Calculated properties

We ran r²SCAN on tetragonal LiPt₄Sc₅ [No. 123] and found that its mean atomic volume is 18 A^3/atom.

When tetragonal CO₂ [No. 136] (1 GPa) is calculated with vdW-DF3-opt1, the mean atomic volume is 12 A^3/atom. In the lab, CO2 (Pa-3) at ambient pressure shows a volume of 14.82 Å³/atom (150 K, diffraction).

We ran mTASK on C26H26S2 [P-1] (at 1 GPa) and found that its theoretical minimum direct band gap is 3.032 eV.

We ran PET-OMat-S (machine-learned potential) on rock-salt RbH [Fm-3m] and found that its mean atomic volume is 28 A^3/atom. As measured, it has a volume of 27.35 Å³/atom (298 K, diffraction).

We ran PET-OMat-S (machine-learned potential) on monoclinic C₃N₆Y₂ [No. 12] and found that its lowest zone-centre optic mode frequency (negative when imaginary) is 104.6 1/cm.

When Ni6ZnIn [P-6m2] (spins alternating (0001) planes) is calculated with r²SCAN, the density is 9.258 g/cm3 and the mean NN distance is 2.495 Å.

We ran MACE-MPA-0 (machine-learned potential) on monoclinic Te₄V₂Zr [No. 8] and found that its mean atomic volume is 25 A^3/atom.

When rhombohedral ClH₂La [No. 166] is calculated with HSE06+D3(BJ) (remark: doubtful: it includes the strain energy of another functional's geometry), the E_form is -1.4 eV atom⁻¹.

When Ba3Pd2Zn2 [Immm] is calculated with r²SCAN, the E_form is -0.5 eV atom⁻¹.

When monoclinic PtTe₄Ti [No. 10] (1 GPa) is calculated with DFT-LDA, the mean atomic volume is 25 A^3/atom.

We ran HSE on Ti4InSiC2 [P-6m2] (remark: without LO-TO splitting) and found that its highest Γ-point phonon frequency is 651 1/cm.

We ran r²SCAN on Ba4BiI5 [Immm] (+1.12% shear strain between [010] and [001]) and found that its CBM effective mass is 0.44 m_e.

We ran r²SCAN on hexagonal C₂SeTeZr₄ [No. 187] and found that its mean atomic volume is 17 A^3/atom.

We ran GGA-PBEsol on monoclinic BaO₆SrTi₂ [No. 8] and found that its theoretical energy gap is 2.0 eV. Measurements on Ba0.5Sr0.5TiO3 (alloy, Pm-3m) find an optical gap of 3.05 eV (film, spin-coated at 5500 rpm on Si(100), annealed 850 C, reflectance Tauc plot).

We ran DFT-LDA on trigonal Al₄Ga₄S₄SeTe₃ [No. 156] (remark: doubtful) and found that its hole conductivity effective mass (directional harmonic mean) is 0.254 m_e.

When rhombohedral Ca₂CuRh₃ [No. 166] is calculated with r²SCAN, the DOS near E_F (about ±0.2 eV) is 0.923 states/eV per atom.